DFT results

compound & symmetry & theory & volume [Å³/atom] & experimental value \\
\hline
As2STe2 & #2 & r2SCAN+D3(BJ) & 28.2 & - \\
TaV2Ni6Zn3 & Cmmm & PET-OMat-S (machine-learned potential) & 12.4 & - \\
FePrSi & #129 & GGA-PBEsol & 17.5 & - \\
ClScTe & #59 & HSE06+D3 & 29.1 & - \\
Cr2NbTa2Ti3W8 & #6 & PET-OMat-S (machine-learned potential) & 16.0 & - \\
rock-salt SnSe & Fm-3m & DFT-LDA & 25.6 & volume 27.27 Å³/atom (diffraction) \\
ScMn2Al4 & I4/mmm & rVV10 & 15.1 & - \\
Rh4Sc5Zr & #123 & PET-OMat-S (machine-learned potential) & 18.2 & - \\